{"compound": "rhombohedral BrClHg₄", "space_group": "#160", "system": "start: r²SCAN", "method": "GW (G0W0 from r²SCAN)", "computed bandgap [eV]": 1.84}
{"compound": "BaNi2V2O8", "space_group": "R-3", "method": "HSE06", "computed bandgap [eV]": 4.05}
{"compound": "orthorhombic AuCsMgSe₂", "space_group": "#66", "method": "HSE06", "computed bandgap [eV]": 3.03}
{"compound": "I5Br2Cl", "space_group": "P1", "method": "r²SCAN+D4", "computed bandgap [eV]": 1.32}
{"compound": "Pd3CuZn2", "space_group": "P4/mmm", "method": "r2SCAN", "computed bandgap [eV]": 0.00}
{"compound": "orthorhombic Ag₅S₄Sb", "space_group": "#36", "experiment": "band gap 1.62 eV (stephanite, powder, diffuse reflectance spectroscopy)", "method": "HSE06", "computed bandgap [eV]": 1.56}
{"compound": "FKO₂Ti perovskite", "space_group": "#123", "method": "HSE06", "computed bandgap [eV]": 2.43}
{"compound": "orthorhombic GdLiO₂", "space_group": "#62", "method": "r2SCAN", "computed bandgap [eV]": 3.19}